- Ru$_{8}$Ga (space group I4/mmm): MACE-MPA-0 (machine-learned potential) lowest optical phonon at the zone centre (negative if imaginary) 110.9 cm⁻¹
- LaHfPO$_{6}$ (space group P312), constrained to the LaHfSbO$_{6}$ lattice: SCAN calculated band gap 3.11 eV
- Fe$_{4}$CoGe$_{2}$ (space group R$\bar{3}$m): MACE-MPA-0 (machine-learned potential) elastic constant C44 56.15 GPa, Poisson's ratio (Hill average) 0.312, longitudinal speed of sound in a polycrystal 5.249 km/s, transverse speed of sound in a polycrystal 2.745 km/s, elastic Debye temperature 398.4 K
- WMo$_{2}$S$_{3}$Se$_{3}$ (space group Cm): GFN1-xTB (tight binding) (remark: doubtful: it relaxed to a cell whose proportions differ from the given one's by over 8%) volume 18.4 Å³/atom
- BaSn$_{2}$ (space group Pnma): PET-OMat-S (machine-learned potential) volume 37.9 Å³/atom [measured: BaSn2 (P-3m1): volume 34.65 Å³/atom (293 K, diffraction)]
- Ti$_{8}$MgPdZn$_{2}$ (space group I4/mmm): r²SCAN density of states within about 0.4 eV of the Fermi level 0.802 states/eV per atom
- MgCd$_{3}$Zn$_{2}$Se$_{6}$ (space group Cm), -1% (001) biaxial strain: PBEsol calculated band gap 0.87 eV
- TaNbCo$_{3}$Cu (space group R3m): r²SCAN (remark: doubtful: a missing or small moment may come from starting with too little spin, or none) lattice constant a 4.789 Å, lattice constant c 11.44 Å, density 11.28 g/cm³, mean distance to the nearest neighbour 2.483 Å
- Mg$_{2}$La$_{3}$Sn (space group Cmmm), ε_[010] = +2.4%, uniaxial: HSE06 density of states within about 0.2 eV of the Fermi level 0.682 states/eV per atom
- hexagonal ditungsten trinitride: HISS+SOC density of states within about 0.2 eV of the Fermi level 0.269 states/eV per atom
- MgSbTe$_{2}$Cl (space group C2/m): PET-OMAD-S (machine-learned potential) (remark: without LO-TO splitting) highest zone-center phonon 254 cm-1
- Fe7Pt (space group I4/mmm): r²SCAN density of states within about 0.2 eV of the Fermi level 0.390 states/eV per atom, spin polarisation near the Fermi level -35.14 %, shear modulus (Hill average) 79.84 GPa, Young's modulus (Hill average) 210.7 GPa, elastic constant C11 313.0 GPa, elastic constant C12 107.9 GPa